DFT results

Within r²SCAN, hexagonal YCuGe (space group P6₃/mmc) is found to have a volume of 19 Å³/atom.
Within r²SCAN, OsP4H4 (space group C2/m) is found to have a volume of 12 Å³/atom.
Ca2Zn2HfN4 (space group R-3m) was studied in r²SCAN, where its volume equals 13 Å³/atom.
Within r2SCAN+U, double perovskite Sr₂NiTeO₆ (space group C2/m) is found to have a volume of 12 Å³/atom. In experiments on Sr2NiTeO6 (C2/m), the volume is 12.33 Å³/atom (diffraction).
Within rev-vdW-DF2, DyAgS2 (space group R-3m) is found to have a volume of 21 Å³/atom.
rock-salt MnO was studied in r2SCAN+U, where its volume equals 11 Å³/atom. When it is measured, the volume is 11.02 Å³/atom (diffraction).
Within r²SCAN, orthorhombic Ba₅Pt₅Ga (space group Amm2) is found to have a volume of 29 Å³/atom.
orthorhombic KBi₂OF₅ (space group Cccm) was studied in GGA-PBE, where its volume equals 17 Å³/atom.
Within r2SCAN+U, monoclinic MnAl₂SiO₆ (space group C2) is found to have a volume of 10 Å³/atom.
tetragonal RbYCo₂O₅ (space group P4/mmm) was studied in r2SCAN+U+rVV10, where its volume equals 12 Å³/atom.
Within GGA-PBE, orthorhombic DyGa (space group Cmcm) is found to have a volume of 24 Å³/atom. In the lab, it shows a volume of 24.02 Å³/atom (diffraction).
Within r2SCAN+U, triclinic CrV₅O₆ (space group P-1) is found to have a volume of 10 Å³/atom.
MgNbF6 (space group P-1) was studied in r²SCAN, where its volume equals 14 Å³/atom.
tetragonal K₃FeO₅ (space group I4/mcm) was studied in r²SCAN, where its volume equals 17 Å³/atom.
Within r²SCAN, orthorhombic Hf₂Ga₂Sn (space group Fdd2) is found to have a volume of 19 Å³/atom.
cubic Y₂SnS₄ (space group Fd-3m) was studied in r²SCAN, where its volume equals 28 Å³/atom.
monoclinic FeTaO₄ (space group C2/m) was studied in r2SCAN+U, where its volume equals 13 Å³/atom.
monoclinic Rb₅Br₇ (space group P2/m) was studied in r²SCAN, where its volume equals 42 Å³/atom.
orthorhombic Ba₂OI₂ (space group Ibam) was studied in GGA-PBE, where its volume equals 37 Å³/atom.
orthorhombic TlBaBr₃ (space group Pnma) was studied in r2SCAN+rVV10, where its volume equals 36 Å³/atom.
orthorhombic Zr₂Ta₃B₃N₂ (space group Cmcm) was studied in GGA-PBE, where its volume equals 12 Å³/atom.
Cd2Mn5Fe2S10 (space group P-1) was studied in r2SCAN+rVV10, where its volume equals 18 Å³/atom.
Within GGA-PBE, tetragonal RbMnTe₂ (space group I-4m2) is found to have a volume of 36 Å³/atom.
trigonal BiCuF₆ (space group P-31c) was studied in r²SCAN, where its volume equals 14 Å³/atom.
monoclinic NaAg₃Te₂ (space group P2₁) was studied in GGA-PBE, where its volume equals 25 Å³/atom.
Within r2SCAN+U, trigonal PbNi₂F₆ (space group P-31m) is found to have a volume of 14 Å³/atom.
Within r²SCAN, tetragonal La₂Co₃O₂Se₄ (space group P-4m2) is found to have a volume of 21 Å³/atom.
orthorhombic Y₂In₃N₅ (space group Cmc2₁) was studied in r²SCAN, where its volume equals 16 Å³/atom.
Within r²SCAN, tetragonal BaZnPF (space group P4/nmm) is found to have a volume of 20 Å³/atom. When it is measured, the volume is 20.42 Å³/atom (293 K, diffraction).
tetragonal Cs₂KZrF₆ (space group I4/mmm) was studied in r²SCAN, where its volume equals 20 Å³/atom.
trigonal Pt₈Sb₆Te₂Cl₃ (space group P-3m1) was studied in r²SCAN, where its volume equals 26 Å³/atom.
Within r²SCAN, tetragonal SrCdSbH (space group P4/nmm) is found to have a volume of 23 Å³/atom.